Computed values

Crystal; Symmetry; experiment; Theory; Atomic volume [Å^3/atom]
RhLi2H2; I4/mmm; -; r²SCAN; 8.9
Sr2ScVO6; C2/m; -; PBEsol; 12.0
PtMgLiSb; F-43m; -; r²SCAN; 17.0
NiLuP; P-6m2; -; r²SCAN; 15.9
YDyO2Te; P21/c; -; r²SCAN; 19.3
WVKO6; Cm; -; r2SCAN+rVV10; 14.2
K2OSeCl4; P4mm; -; r²SCAN; 27.5
Ga2BaGe2; I4/mmm; -; PBE; 23.5
KCl3; P-3c1; -; r2SCAN+rVV10; 26.1
PdBiTe; P-3m1; -; r2SCAN+rVV10; 25.5
HfO2; Pbcn; HfO2 (P21/c): volume 11.53 Å³/atom (diffraction); r²SCAN; 12.2
B2O3; P32; B2O3 (P3121): volume 9.05 Å³/atom (diffraction); r²SCAN; 7.3
RhBaH2; P4/mmm; -; r²SCAN; 14.6
Al4W2Ca; I4/mmm; -; r²SCAN; 17.3
NiLa3N; Pnma; -; r²SCAN; 23.7
PdRb3H5; P4/mbm; volume 20.24 Å³/atom (diffraction); r²SCAN; 20.0
TiO; Pm-3m; TiO (Fm-3m): volume 9.11 Å³/atom (diffraction); r2SCAN+rVV10; 11.1
Cd3Se; P4/mmm; -; r²SCAN; 25.1
Cu2ICl; I-42d; -; r2SCAN+rVV10; 22.6
Hf4Sn3B4; P-6m2; -; r²SCAN; 15.7
Ru4Ni16Ti3P6; I4mm; -; r²SCAN; 11.8
YNi2Bi2; P-3m1; -; r²SCAN; 21.9
AgHg2SbF6; P-31m; -; r2SCAN+rVV10; 15.6
PbFCl-type LaSF; -; volume 18.96 Å³/atom (diffraction); r²SCAN; 19.1